First-principles data

According to HSE06, scheelite ZrGeO₄ ((100) in-plane biaxial strain of +1.6%) has a volume per atom of 10.6 Å³ per atom. When unstrained ZrGeO4 (I41/a) is measured, the volume is 10.41 Å³/atom (diffraction).

According to OFR2, HfVPt₂ in Imma, No. 74 has a volume per atom of 16.2 Å³ per atom.

At the PBEsol level, CmNi2 in Fd-3m shows a volume per atom of 14.6 Å³ per atom.

According to PET-OMAD-S+D3(BJ) (machine-learned potential), PdPtSn2S8 in P-1 has a volume per atom of 19.0 Å³ per atom.